DFT results

formula  space group  case  functional  remark  calculated VBM–CBM gap [eV]  experiment
Sc4ZrPd5(110) slab  P4/mmm  6.8 Å film  DFT-HSE06  -  0.00  -
TaWCN(11-20) slab  P-6m2  4.4 Å film  HISS  -  0.00  -
SrHOCl(11-20) slab  P63mc  4.1 Å film  HISS  -  6.46  -
PbAt2  R-3m  sheet, 3 layers  HISS+SOC  -  1.02  -
Zr4N(110) slab  Cmce  11.1 Å film  r2SCAN+rVV10  -  0.00  -
Zr3TiNb2Sb2  I4mm  -  DFT-r2SCAN  -  0.00  -
TiV5CrMo  Immm  -  HISS  -  0.00  -
Al2PAs(110) slab  I-42d  3.9 Å film  DFT-r2SCAN  -  2.52  -
Ti4In3  -  (0001) film, about 12 Å thick ({0001} on the underlying hexagonal axes)  DFT-HSE06  -  0.00  -
VIrAl2  Fm-3m  (110) surface, 4.3 Å film  DFT (LDA)  -  0.00  -
Y4RuCu3  P4/mmm  (110) surface, 12.0 Å film  DFT-HSE06  -  0.00  -
Hf3Zr3GaSb2(10-10) slab  P-62m  6.5 Å film  DFT-PBEsol  -  0.00  -
ZrRhCuIn  -  (110) film, about 9 Å thick  DFT-HSE06  -  0.00  -
NiAu2In  -  (100) film, about 8 Å thick ({110} on the underlying tetragonal axes), with Ag for the outermost In  HSEsol  -  0.00  -
Ca3Ni2Sn4(010) slab  C2/m  4.6 Å film  DFT-HSE06  -  0.00  -
MgCdS2  Pmc21  (010) surface, 14.1 Å film  HISS  -  3.78  -
YAsSe(010) slab  Pnma  9.6 Å film  vdW-DF  -  0.00  -
Ti3WIr2(101) slab  P4/mmm  8.8 Å film  DFT-r2SCAN  -  0.00  -
CdSnHg2Se4  Pmn21  (010) surface, 15.0 Å film  DFT-HSE06  -  1.50  -
Mg4La2PtPd(010) slab  Amm2  4.3 Å film  DFT-PBEsol  -  0.00  -
Ga2AlP3(100) slab  C2  11.6 Å film  HSE06@PBE  -  1.90  -
Fe2AlB2 MAB phase  -  -  MVS  -  0.00  band gap 0 eV (metallic, no gap)
silver ferrite (AgFeO2)  C2/c  -  DFT-HSE06  doubtful  1.61  AgFeO2 (3-layer polytype, R-3m): optical gap 1.82 eV (powder, diffuse reflectance)
Y3Zn2Al3  Cmcm  -  r2SCAN+D3(BJ)-ATM  -  0.00  -
HgZnTe2  Pna21  -  r2SCAN+rVV10  -  0.64  -
ZrCr2Al4(101) slab  I4/mmm  3.9 Å film  DFT-HSE06  -  0.00  -
Cd2OTe  I-42d  -  N12-SX  -  0.50  -
Sc2CrH6(111) slab  Fm-3m  15.0 Å film  HISS  -  1.89  -
PtAgCu2(11-20) slab  R-3m  6.8 Å film  DFT-PBEsol  -  0.00  -
Mg2PbS3(11-20) slab  P-3m1  3.8 Å film  HISS  -  3.86  -
InGa3BP5(11-20) slab  R3m  7.6 Å film  DFT-HSE06  -  1.73  -
V2Ir3Zn  P4/mmm  -  HSEsol  -  0.00  -